First-principles data

1. MAX-phase Ti<sub>2</sub>GaN, substitutional Zn on the Ga site, sublattice concentration 1/8: PBEsol DOS within ~0.4 eV of E<sub>F</sub> 0.424 states/eV per atom
2. LaBi3In4O12 in Pm: HSE06 calculated bandgap energy 3.97 eV
3. MgPb<sub>3</sub>S<sub>3</sub>Se in R3m, no. 160, neutral Mg on the Pb site (site 1 of 3), 32-site supercell: r2SCAN average outward displacement of the defect's nearest neighbors -0.217 Å, maximum atomic displacement in the host lattice 0.230 Å
4. CsMgTlCl<sub>6</sub> in P312, no. 149: r2SCAN calculated energy of the lowest unoccupied state relative to the highest occupied state 2.932 eV
5. Pd2Si in P31m, Ga substituting for Si (site 2 of 2), 1 in 9: optB86b-vdW (remark: doubtful: it includes the strain energy of another functional's geometry) substitution energy 0.05 eV
6. Ti4Mo4C3N5 in P3m1, B substituting for N (site 3 of 5), 20% B: HSE12s DOS within ~0.4 eV of E<sub>F</sub> 0.468 states/eV per atom
7. TiMoN in P4/nmm, no. 129: MACE-MPA-0 (machine-learned potential) polycrystalline shear modulus in the Voigt-Reuss-Hill approximation 88.06 GPa, polycrystalline Young's modulus (Hill) 234.0 GPa, c<sub>11</sub> 348.2 GPa, c<sub>12</sub> 157.0 GPa, c<sub>13</sub> 166.9 GPa, c<sub>33</sub> 369.1 GPa
8. Ta<sub>3</sub>W<sub>2</sub>N<sub>5</sub> in Amm2, no. 38, neutral N vacancy (site 1 of 5), 50-site supercell: r2SCAN average outward displacement of the defect's nearest neighbors -0.015 Å, maximum atomic displacement in the host lattice 0.035 Å
9. Fe<sub>2</sub>CoNi<sub>3</sub> in Cmmm, no. 65, neutral Co vacancy, 36-site supercell: r2SCAN DOS within ~0.4 eV of E<sub>F</sub> 0.573 states/eV per atom, spin polarisation near the Fermi level -54.99 %, net μ<sub>spin</sub> per cell 56.86 μ_B, largest atomic spin magnetic moment 3.143 μ_B
10. ScTiAs2 in C2/m: r2SCAN ρ 5.306 g/cm3, mean nearest-neighbor separation 2.634 Å, unit cell dimension a 25.82 Å, b lattice parameter 3.742 Å, c 6.497 Å, lattice angle β of the conventional cell 104.6 degrees
11. Mg<sub>4</sub>Ag<sub>2</sub>Cu in R-3m, no. 166, neutral Ag vacancy, 28-site supercell: r2SCAN DOS within ~0.4 eV of E<sub>F</sub> 0.317 states/eV per atom
12. AgGaP<sub>2</sub>Se<sub>6</sub> in P-31c, no. 163, 2D sheet, 2L: HSE12 ionization potential (IP) 6.26 eV
13. ordered InP<sub>0.5</sub>As<sub>0.5</sub> in Pmm2, no. 25, neutral In vacancy (site 2 of 5), 32-atom cell, chemical potentials of the pure elements: r2SCAN (remark: doubtful) formation energy E<sub>f</sub> 4.52 eV
14. ordered Ga<sub>0.5</sub>Al<sub>0.5</sub>Sb in I-42d, no. 122, substitutional Ti on the Al site, sublattice concentration 1/10: GAM net μ<sub>spin</sub> per cell 1 μ_B, largest atomic spin magnetic moment 0.964 μ_B
15. RuCoAl in F-43m, no. 216, neutral Al vacancy, 24-site supercell: PBEsol average outward displacement of the defect's nearest neighbors -0.830 Å, maximum atomic displacement in the host lattice 0.830 Å
16. CaPd<sub>2</sub>Zn<sub>2</sub> in P4/mbm, no. 127: r2SCAN+SOC DOS within ~0.4 eV of E<sub>F</sub> 0.323 states/eV per atom
17. melilite-type Ba<sub>2</sub>CoSi<sub>2</sub>O<sub>7</sub>, substitutional Sr on the Ba site, 25% Sr doping: TASK net μ<sub>spin</sub> per cell 6.009 μ_B, largest atomic spin magnetic moment 2.708 μ_B
18. Y<sub>6</sub>AsP<sub>4</sub>Bi in C2/m, no. 12: PBEsol mean atomic volume 23.6 Å³ per atom
19. PdAg<sub>3</sub> in P6<sub>3</sub>/mmc, no. 194, neutral Ag on the Pd site, 24-site supercell: LDA DOS within ~0.4 eV of E<sub>F</sub> 0.260 states/eV per atom
20. HfSn4Se10 in P-3m1, Bi substituting for Sn (site 1 of 2), 8.33% Bi: TPSS calculated energy of the lowest unoccupied state relative to the highest occupied state 0.000 eV
21. (100)-oriented Sc<sub>2</sub>Ru<sub>3</sub>In surface in Cmmm, no. 65, thickness t = 8.8 Å: HSE06 DOS within ~0.2 eV of E<sub>F</sub> 0.507 states/eV per atom
22. rock-salt PbS: HSE06 calculated width of the largest electronic gap close to E<sub>F</sub> 0.767 eV, calculated energy of the lowest unoccupied state relative to the highest occupied state 0.767 eV [lab value: band gap 0.41 eV (powder, diffuse reflectance)]
23. MgCu2Zn4 in I4/mmm, neutral Zn vacancy, 28-atom cell, from the pure elements: r2SCAN formation energy E<sub>f</sub> 0.43 eV
24. (100)-oriented VNi<sub>5</sub> surface in Cmmm, no. 65, thickness t = 5.2 Å: PET-OMat-S (machine-learned potential) specific surface energy 2.62 J m⁻²
25. wolframite-type MgWO<sub>4</sub>, substitutional Ge on the W site, sublattice concentration 1/8: mBEEF (remark: doubtful: it includes the strain energy of another functional's geometry) substitution energy 6.09 eV
26. CaYIr<sub>2</sub>Ga in C2, no. 5, neutral Ca on the Y site, 35-atom cell, chemical potentials of the pure elements: PBEsol formation energy E<sub>f</sub> 0.78 eV
27. Y<sub>5</sub>Ge<sub>3</sub>C in P6<sub>3</sub>/mcm, no. 193: r2SCAN DOS within ~0.4 eV of E<sub>F</sub> 0.485 states/eV per atom
28. (010)-oriented TiSi surface in Cmmm, no. 65, thickness t = 12.4 Å: r2SCAN WF 3.54 eV
29. (11-20)-oriented BaFeO<sub>6</sub>I surface in P312, no. 149, thickness t = 7.9 Å: HSE06 (remark: not the ground state) magnetization M 0.41 μ_B/atom
30. ordered Cd<sub>0.5</sub>Zn<sub>0.5</sub>Se in Pmn2<sub>1</sub>, no. 31: r2SCAN mean atomic volume 25.6 Å³ per atom
31. InSb3S2Te4 in P1, sheet, 1 layer: HISS calculated smallest direct gap 1.499 eV, reciprocal of the direction-averaged inverse hole effective mass 0.405 m0
32. (11-20)-oriented Pb<sub>2</sub>SnSTe<sub>2</sub> surface in P3m1, no. 156, thickness t = 4.4 Å: HSE06 mean nearest-neighbor separation 2.839 Å, extent of the slab's atomic coordinates along the surface normal 2.248 Å, smallest interatomic separation 2.640 Å